| Crystal | Symmetry | Case | Theory | Remark | Result | experiment |
|---|---|---|---|---|---|---|
| HfV4 | C2/m, No. 12 | - | DFT (r2SCAN) | doubtful: it relaxed to a cell whose proportions differ from the given one's by over 8%; without LO-TO splitting | top zone-centre optical mode 273 cm⁻¹ | - |
| ordered PbSe0.5Te0.5 | R-3m, No. 166 | (0001) biaxial strain, ε = +1.5% | HISS+SOC | - | strain energy 3.143 meV atom⁻¹; mean in-plane normal stress in the tension-positive convention 1.051 GPa | - |
| Ti3MoGa2 | P2/m, No. 10 | - | BEEF-vdW | - | volume per atom 16 Å³ per atom | - |
| ordered Zr0.5Ti1.5C | Pm, No. 6 | - | DFT (r2SCAN) | - | volume per atom 14 Å³ per atom | - |
| Ba2LaTaO6 | C2/m | -1% biaxial strain in the (001) plane | r2SCAN+D3(BJ) | without LO-TO splitting | top zone-centre optical mode 797 cm⁻¹ | - |
| Cs2Hg3Pb2S8 | P-1 | - | MACE-MPA-0 (machine-learned potential) | without LO-TO splitting | top zone-centre optical mode 313 cm⁻¹ | - |
| HfTaTi2N4 | Pmm2, No. 25 | lattice parameters set to HfZrTi2N4 values | DFT (PBEsol) | - | electrical resistivity at 300 K 24 micro-ohm cm | - |
| 3R delafossite YCuO2 | - | uniaxial strain ε = -1% along [11-20] | DFT (PBEsol) | - | softest optical mode frequency at q = 0 (negative if unstable) 123.5 cm⁻¹; mean high-frequency relative permittivity 5.073; directionally averaged long-wavelength refractive index 2.252 | - |
| ZnTaVO6 | P1, No. 1 | (001) biaxial strain, ε = +1% | HSE12 | - | calculated lowest direct band-gap energy E_dir 4.612 eV | - |
| LaAuAs | P6_3/mmc, No. 194 | - | DFT (LDA) | - | DOS near EF (about ±0.2 eV) 0.871 states/eV per atom | - |
| HgAlSBr | P3m1, No. 156 | lattice parameters set to HgAlSCl values | DD-RSH-CAM | - | calculated band gap Eg 2.2 eV | - |
| ordered Mg0.5Cd0.5Se0.25Te0.75 | Fmm2, No. 42 | - | DFT (r2SCAN) | - | volume per atom 33 Å³ per atom | - |
| LiAgB2Se4 | I-4, No. 82 | - | hybrid DFT (HSE06) | - | calculated lowest direct band-gap energy E_dir 2.935 eV | - |
| Cs2ZrI6 (cesium zirconium iodide) | Fm-3m, No. 225 | - | hybrid DFT (HSE06) | - | volume per atom 47 Å³ per atom | - |
| SrO2 (strontium peroxide) | Cmcm, No. 63 | - | BEEF-vdW | - | volume per atom 18 Å³ per atom | SrO2 (I4/mmm): volume 13.76 Å³/atom (diffraction) |
| WMoPt4 | P4/mmm | - | OFR2 | - | volume per atom 15 Å³ per atom | - |
| LaSnSiSb | Pmmm, No. 47 | - | LAK | doubtful: it includes the strain energy of another functional's geometry | energy of mixing ΔE_mix (reference states: LaSn2Sb and LaSi2Sb, both in space group P4/mmm) 22.05 meV atom⁻¹ | - |
| ordered Sn0.5Ge0.2Si0.3 | R3m, No. 160 | at 1 GPa | DFT (r2SCAN) | - | volume per atom 27 Å³ per atom | - |
| TiNiGe | Pnma | - | DFT (PBEsol) | - | volume per atom 14 Å³ per atom | - |
| CdHg3SSeTe2 | Cm | - | DFT (PBEsol) | - | softest optical mode frequency at q = 0 (negative if unstable) 20.20 cm⁻¹ | - |
| ordered MoS1.75Te0.25 | R3m, No. 160 | - | PET-OMat-S (machine-learned potential) | - | bulk modulus B 64 GPa | - |
| CsKPdICl3 | Pm, No. 6 | - | hybrid DFT (HSE06) | - | density ρ 3.274 g/cm^3; nearest-neighbor distance averaged over all atoms 2.675 angstrom; cell parameter a 7.320 angstrom; unit-cell parameter b 4.505 angstrom; unit cell dimension c 7.930 angstrom; lattice angle β of the conventional cell 97.13 ° | - |
| RuCoNi2Si8 | P4/mmm, No. 123 | - | PET-OMat-S (machine-learned potential) | without LO-TO splitting | top zone-centre optical mode 408 cm⁻¹ | - |
| BaMg4Ge2Si | P4/mmm, No. 123 | - | SCAN+rVV10 | - | volume per atom 23 Å³ per atom | - |
| MnP (manganese phosphide) | Cmcm, No. 63 | - | DFT (PBEsol) | - | ΔEf -0.4 eV atom⁻¹ | MnP (CoP type): formation enthalpy -23 kcal/mol (298 K) |
| rhombohedral barium titanium oxide | R3m, No. 160 | - | optB88-vdW | - | volume per atom 13 Å³ per atom | volume 12.84 Å³/atom (diffraction) |
| V3MoO6 | R3, No. 146 | - | DFT (PBEsol) | - | calculated band gap Eg 0.0 eV | - |
| MgCN2 (magnesium cyanamide) | R-3m, No. 166 | (0001) biaxial strain, ε = -1% | DFT (PBEsol) | - | total (electronic + ionic) dielectric constant 8 | - |
| Sn3PbGe4Si4 | P1 | - | vdW-DF2 | doubtful: it includes the strain energy of another functional's geometry | ΔEf 0.2 eV atom⁻¹ | - |
| In2Al5As4Bi3 | R3m | +1.6% uniaxial strain along [1-100], other dimensions held | MACE-MPA-0 (machine-learned potential) | - | softest optical mode frequency at q = 0 (negative if unstable) 18.92 cm⁻¹ | - |
| ordered In0.2Al0.8P | Imm2, No. 44 | - | DFT (PBEsol) | - | longitudinal acoustic velocity (polycrystalline average) 6.890 km/s; transverse acoustic velocity vT in polycrystalline form 3.813 km/s; Debye temperature (elastic) 456.0 K | - |
| Ta5V | Cmmm | - | r2SCAN+SOC | - | DOS near EF (about ±0.2 eV) 1.397 states/eV per atom | - |